Computed values

zinc-blende GaSb [F-43m]
functional: PBE
shear modulus (Hill average): 28.25 GPa
Young's modulus (Hill average): 70.02 GPa
elastic constant C11: 71.60 GPa
elastic constant C12: 31.33 GPa
elastic constant C44: 35.45 GPa
Poisson's ratio (Hill average): 0.239
experimental value: shear modulus 34 GPa (polycrystal, 298 K), Young's modulus 85 GPa (polycrystal, 298 K), C11 89.7 GPa (single crystal, 298 K, adiabatic), C12 40.4 GPa (single crystal, 298 K, adiabatic), C44 43.16 GPa (298 K, ultrasonic wave velocities), Poisson's ratio 0.248 (isotropic average of measured elastic constants)

tetragonal Ba₂AlNbO₆ [No. 123]
functional: PBE
shear modulus (Hill average): 99.93 GPa
Young's modulus (Hill average): 246.0 GPa
elastic constant C11: 288.9 GPa
elastic constant C12: 100.9 GPa
elastic constant C13: 100.0 GPa

tetragonal Cu₂InAlTe₄ [No. 82]
functional: SevenNet-l3i5 (machine-learned potential)
shear modulus (Hill average): 19.15 GPa
Young's modulus (Hill average): 50.46 GPa
elastic constant C11: 62.06 GPa
elastic constant C12: 38.94 GPa
elastic constant C13: 38.15 GPa
elastic constant C33: 60.31 GPa

trigonal Cu₂InGaO₄ [No. 164]
functional: MACE-MPA-0 (machine-learned potential)
shear modulus (Hill average): 43.82 GPa
Young's modulus (Hill average): 118.1 GPa
elastic constant C11: 176.9 GPa
elastic constant C12: 83.62 GPa
elastic constant C13: 87.24 GPa
elastic constant C33: 336.9 GPa

rhombohedral ordered In₀.₅Al₀.₅Sb [No. 160]
functional: PET-OMat-S (machine-learned potential)
shear modulus (Hill average): 21.58 GPa
Young's modulus (Hill average): 55.54 GPa
elastic constant C11: 77.01 GPa
elastic constant C12: 29.49 GPa
elastic constant C13: 24.00 GPa
elastic constant C33: 81.54 GPa

hexagonal ordered In₀.₅Ga₀.₅Te [No. 187]
functional: PBE+D3(BJ)
shear modulus (Hill average): 15.17 GPa
Young's modulus (Hill average): 37.85 GPa
elastic constant C11: 60.05 GPa
elastic constant C12: 18.11 GPa
elastic constant C13: 11.88 GPa

monoclinic PtNi₃Pb₂Si₂ [No. 6]
functional: SevenNet-l3i5 (machine-learned potential)
shear modulus (Hill average): 25.90 GPa
Young's modulus (Hill average): 70.52 GPa

trigonal Ag₂CuSn [No. 156]
functional: PET-OMat-S (machine-learned potential)
shear modulus (Hill average): 9.59 GPa
Young's modulus (Hill average): 27.59 GPa
elastic constant C11: 84.14 GPa
elastic constant C12: 74.31 GPa
elastic constant C13: 61.07 GPa
elastic constant C33: 122.5 GPa

alpha-quartz SiO₂
functional: PET-OMat-S (machine-learned potential)
shear modulus (Hill average): 42.82 GPa
Young's modulus (Hill average): 93.74 GPa
elastic constant C11: 88.75 GPa
elastic constant C12: 7.16 GPa
elastic constant C13: 15.03 GPa
elastic constant C33: 95.92 GPa
experimental value: shear modulus 45 GPa (quartz, isotropic polycrystalline average), Young's modulus 75.8 GPa (quartz, single crystal, whisker, 2-10 micron), C11 86.74 GPa (alpha quartz, single crystal), C12 6.7 GPa (α-quartz, single crystal, approximately constant field), C13 11.8 GPa (at 303 K, by resonant ultrasound spectroscopy, on single crystals), C33 105.8 GPa (quartz)

rock-salt ScN [Fm-3m]
functional: PBEsol
shear modulus (Hill average): 166.1 GPa
Young's modulus (Hill average): 395.7 GPa
elastic constant C11: 427.7 GPa
elastic constant C12: 106.5 GPa
elastic constant C44: 169.9 GPa
Poisson's ratio (Hill average): 0.191

tetragonal CdSc₂S₄ [No. 82]
functional: PET-OMAD-S+D3(BJ) (machine-learned potential)
shear modulus (Hill average): 8.12 GPa
Young's modulus (Hill average): 22.15 GPa
elastic constant C11: 34.02 GPa
elastic constant C12: 22.79 GPa
elastic constant C13: 24.52 GPa
elastic constant C33: 33.10 GPa

orthorhombic ordered Ta₀.₂₅Nb₀.₇₅N [No. 25]
functional: PET-OMat-S (machine-learned potential)
shear modulus (Hill average): 216.9 GPa
Young's modulus (Hill average): 532.2 GPa
Poisson's ratio (Hill average): 0.227
longitudinal speed of sound in a polycrystal: 7.967 km/s
transverse speed of sound in a polycrystal: 4.737 km/s
elastic Debye temperature: 700.6 K

tetragonal Pb₂ZrSnO₆ [No. 123]
functional: SevenNet-l3i5 (machine-learned potential)
shear modulus (Hill average): 74.00 GPa
Young's modulus (Hill average): 190.6 GPa
elastic constant C11: 246.9 GPa
elastic constant C12: 119.3 GPa
elastic constant C13: 86.92 GPa
elastic constant C33: 266.1 GPa

hexagonal WMoS₂Se₂ [No. 187]
functional: PET-OMat-S+D3(BJ) (machine-learned potential)
shear modulus (Hill average): 38.58 GPa
Young's modulus (Hill average): 95.11 GPa
elastic constant C11: 202.9 GPa
elastic constant C12: 49.35 GPa
elastic constant C13: 15.86 GPa
elastic constant C33: 62.36 GPa

rhombohedral ordered InTe₀.₅Se₀.₅ [No. 160]
functional: optB88-vdW
shear modulus (Hill average): 14.67 GPa
Young's modulus (Hill average): 37.66 GPa
elastic constant C11: 57.33 GPa
elastic constant C12: 20.40 GPa
elastic constant C13: 16.97 GPa
elastic constant C33: 41.83 GPa

PtCd2 [Fm-3m], on the lattice of PtGa2
functional: MACE-MPA-0 (machine-learned potential)
shear modulus (Hill average): 14.70 GPa
Young's modulus (Hill average): 43.26 GPa
elastic constant C11: 278.5 GPa
elastic constant C12: 239.4 GPa
elastic constant C44: 12.14 GPa